WC gives tetragonal K2CdSiTe4 in I-42m, No. 121 (sheared by +3.6% between the [110] and [001] axes) an energy relative to the unstrained cell of 1.049 meV/atom and a shear stress of 0.299 GPa.

SevenNet-l3i5 (machine-learned potential) gives trigonal MgLaPt2Al2 in P-3m1, No. 164 a shear modulus (Hill average) of 19.30 GPa, a Young's modulus (Hill average) of 54.00 GPa, an elastic constant C11 of 149.4 GPa, an elastic constant C12 of 104.2 GPa, an elastic constant C13 of 65.00 GPa and an elastic constant C33 of 90.18 GPa.

Experiment gives VNi2 (Immm) a volume of 11.57 Å³/atom (diffraction). PET-OMat-S (machine-learned potential) predicts that Pt2Mo-type VNi2 in Immm, No. 71 has a volume of 11.4 Å³/atom.

rev-vdW-DF2 predicts that tetragonal Ca2AgSn in P4/mmm, No. 123 (remark: doubtful: it includes the strain energy of another functional's geometry) has a formation energy of -0.54 eV/atom.

HSEsol+SOC gives CaAu2Ag2 in I4/mmm a calculated band gap of 0.00 eV.

rev-vdW-DF2 gives rhombohedral Ga2S2Te in R3m, No. 160 a density of states within about 0.2 eV of the Fermi level of 0.291 states/eV per atom.

DFT-PBEsol predicts that tetragonal MnBeZn2O4 in I-42m, No. 121 (uniaxial strain ε = -2.4% along [110]) has a net magnetic moment of 0.62 μB/atom.

DFT-r2SCAN gives Rb2Cd2F4BrCl in I4mm (at 0.5 GPa) (remark: without LO-TO splitting) a highest zone-center phonon frequency of 431 cm-1.

PET-MAD-S 1.6 (machine-learned potential) gives tetragonal Ga2SbP in P-4m2, No. 115 an energy of mixing from GaP and GaSb in the F-43m structure of 79.13 meV/atom.

DFT-r2SCAN predicts that monoclinic Pd3PtSn4 in Pm, No. 6 has a density of states within about 0.2 eV of the Fermi level of 0.244 states/eV per atom.

PET-OMAD-S (machine-learned potential) predicts that Ag2CdGeTe2Se2 in C2 (+1.5% biaxial strain in the (100) plane, other dimensions held) has a lowest optical phonon at the zone centre (negative if imaginary) of 33.53 cm⁻¹.

MACE-MPA-0 (machine-learned potential) gives orthorhombic Ru2C in Pnnm, No. 58 (keeping the Co2C lattice) a lowest optical phonon at the zone centre (negative if imaginary) of 178.6 cm⁻¹.